Simulation summary

| Compound | Symmetry | Case | Method | Remark | Result | expt. |
|---|---|---|---|---|---|---|
| Hf3N5Ta2 | C2/m, monoclinic | ε_biax = +1.2% in the (001) plane | GGA-PBEsol | - | DOS near EF (about ±0.2 eV) 0.308 states/eV per atom; E(ε) − E(0) 5.342 meV per atom; mean in-plane stress (negative in compression) 6.659 GPa | - |
| GaNiV | P6_3/mmc, hexagonal | - | LDA | - | heat of formation -0.32 eV/atom | - |
| K4NiP2 | R-3m | - | HSE | not the ground state | net spin moment 0.29 Bohr magnetons per atom | - |
| Ba2AuP | R3m | - | WC | - | calculated lowest direct band-gap energy E_dir 0.931 eV | - |
| GeSc2Te4 | C2/m, monoclinic | - | HSE | - | calculated lowest direct band-gap energy E_dir 1.286 eV | - |
| AlAsC2Hf4 | P-6m2, hexagonal | - | GGA-PBEsol | - | volume 15.9 Å³ per atom | - |
| CoMg5Pd4 | P4/mmm, tetragonal | - | EAM (force field) | - | elastic constant C11 83.50 GPa; elastic constant C12 102.7 GPa; elastic constant C13 93.28 GPa; elastic constant C33 105.4 GPa; elastic constant C44 62.98 GPa | - |
| FeGaMn2N | P4/mmm, tetragonal | - | LDA | doubtful: it includes the strain energy of another functional's geometry | heat of formation -0.17 eV/atom | - |
| B2 CoGa | Pm-3m | - | r2SCAN+rVV10 | - | DOS near EF (about ±0.2 eV) 0.611 states/eV per atom; mean Fermi velocity ⟨vF⟩ 2.666 10⁵ m/s | - |
| BaNi3 | R-3m, rhombohedral | ε_biax = -3% in the (0001) plane | TM | - | DOS near EF (about ±0.2 eV) 0.856 states/eV per atom; mean Fermi velocity ⟨vF⟩ 2.954 10⁵ m/s | - |
| IrMnPt6 | I4/mmm, tetragonal | ε_biax = +2.4% in the (001) plane | r2SCAN+rVV10 | - | net spin moment 0.00 Bohr magnetons per atom | - |
| Mg2CdHg2Te5 | C2221 | - | r²SCAN | - | hole conductivity effective mass (directional harmonic mean) 0.229 m₀; ΔE relative to the C222 configuration -0.003 meV per atom | - |
| AlCo3Ta2 | P4/mmm, tetragonal | - | PET-OMat-S (machine-learned potential) | - | heat of formation -0.30 eV/atom | - |
| Fe (elemental iron) | Fm-3m, cubic | +1% uniaxial strain parallel to [111] | PET-OMat-S (machine-learned potential) | - | volume 10.5 Å³ per atom | unstrained Fe (Fm-3m): volume = 11.58 Å³/atom (diffraction) |
| CuInO5Sc2 | P3m1, trigonal | - | r²SCAN | - | heat of formation -2.47 eV/atom | - |
| Sc8AsP3Te4 | R-3m | - | r²SCAN | - | ρ_calc 4.860 g/cm^3; mean nearest-neighbour distance 2.729 Å; a-axis lattice constant 7.848 Å; lattice parameter c 19.94 Å; avg. NN distance at the Te site (6 neighbors) 2.984 Å | - |
| CoCrRhSe4 | Cm, monoclinic | collinear up-up-down state | HSE | - | net spin moment 0.17 Bohr magnetons per atom | - |
| TiNiPtCu | Pmmm | at 6 GPa | r²SCAN | - | volume 12.8 Å³ per atom | - |
| MgPt6Zn | Fm-3m, cubic | - | GGA-PBEsol | - | volume 14.7 Å³ per atom | - |
| C16H6Cl2N4 | P2_1/c, monoclinic | external pressure of 6 GPa | rVV10 | - | effective mass of electrons 1.48 m₀ | - |
| HfO4Ta | P4/nmm, tetragonal | - | LAK | - | calculated bandgap energy 0.00 eV | - |
| F6MoV | P4/mmm, tetragonal | P4/mmm-type order, 67% pairs of dissimilar atoms | GGA-PBEsol | doubtful | net spin moment 0.62 Bohr magnetons per atom | - |
| Hf2NZr | Cmmm, orthorhombic | - | MS1 | - | volume 17.4 Å³ per atom | - |
| La2LuAlO6 | I4/m | - | HSE | - | heat of formation -3.49 eV/atom | - |
| La3Ni2Sn7 | Cmmm, orthorhombic | -2.4% uniaxial strain parallel to [010] | SevenNet-0 (machine-learned potential) | - | volume 24.9 Å³ per atom | - |
| Mn3Si (trimanganese silicide) | Pm-3n, cubic | external pressure of 6 GPa | HISS | - | DOS near EF (about ±0.2 eV) 0.333 states/eV per atom; near-EF spin polarization -0.97 %; highest spin magnetic moment among all atomic sites 4.091 Bohr magnetons | Mn3Si (Fm-3m) at ambient pressure: ordered moment = 1.72 μB (single crystal, for Mn, single-crystal neutron diffraction) |
| BGeSi2 | C2/m, monoclinic | - | HSE | doubtful: a label or description may not fit the structure that was computed | DOS near EF (about ±0.2 eV) 0.370 states/eV per atom | - |
| La2YNi9 | R-3m | - | HSE | doubtful: it includes the strain energy of another functional's geometry | heat of formation -0.26 eV/atom | - |
| Ga2IrMn2Ni3 | P-4m2, tetragonal | - | r²SCAN | - | volume 12.6 Å³ per atom | - |
| CoFe6Pt2Ru | P4mm, tetragonal | - | SevenNet-0 (machine-learned potential) | - | lowest ω_opt(Γ) (< 0 if imaginary) 45.86 cm⁻¹ | - |
| AgIn2LiSe4 | I-4, tetragonal | - | GGA-PBEsol | - | heat of formation -0.61 eV/atom | - |
| Pt2S3Te | P-1, triclinic | - | PET-OMAD-S (machine-learned potential) | doubtful: it includes the strain energy of another functional's geometry | ΔE relative to the Pm configuration 4.492 meV per atom | - |